{"compound": "WTiSSe3", "space_group": "C2/m", "system": "at 1.5 GPa", "method": "r2SCAN+D3(BJ)", "longest S–neighbour distance in the first coordination sphere [Å]": 2.488, "dilatation ΔV/V [%]": -3.201}
{"compound": "MnGa2", "space_group": "P4/mmm", "method": "optPBE-vdW", "bulk modulus B [GPa]": 93}
{"compound": "CO2", "space_group": "P4_2/mnm", "system": "under 1.5 GPa pressure", "method": "SevenNet-l3i5+D3(BJ) (machine-learned potential)", "volume [Å³ per atom]": 13, "experiment": "CO2 (Pa-3) at ambient pressure: volume 14.82 Å³/atom (150 K, diffraction)"}
{"compound": "MnWP2", "space_group": "P6_3/mmc", "method": "HSE06", "remark": "doubtful", "volume [Å³ per atom]": 16}
{"compound": "Co3Ni3Ru2", "space_group": "Pmmm", "method": "HSE12s", "net spin moment [μ_B/atom]": 1.6}
{"compound": "Au8Zn2Al", "space_group": "C2/m", "system": "-3% equibiaxial strain in (100), other strain components zero", "method": "r²SCAN", "average distance from each atom to its closest neighbor [Å]": 2.635, "smallest first-neighbour distance of aluminum [Å]": 2.670, "longest Al–neighbour distance in the first coordination sphere [Å]": 3.099}
{"compound": "Heusler NbCo2Al", "method": "PBEsol+SOC", "density of electronic states g(E) within roughly 0.2 eV on either side of the Fermi level [states/eV per atom]": 0.384, "maximum local spin moment [μ_B]": 0.990, "largest single-atom μ_orb (magnitude) [μ_B]": 0.034, "experiment": "ordered moment 0.67 μB (for Co)"}
{"compound": "open-framework Si (Si24)", "space_group": "Cmcm", "system": "+1.6% uniaxial deformation along [001]", "method": "HSE06", "calculated min. direct gap [eV]": 1.147, "hole effective mass (harmonic mean over directions) [mₑ]": 0.290, "E_strain [meV atom⁻¹]": 2.347, "uniaxial stress (tension positive) [GPa]": 2.202, "experiment": "unstrained Si (Cmcm): smallest direct gap 1.51 eV (single crystal, optical absorption); unstrained Si (Fd-3m): hole mass 0.49 m_e (300 K)"}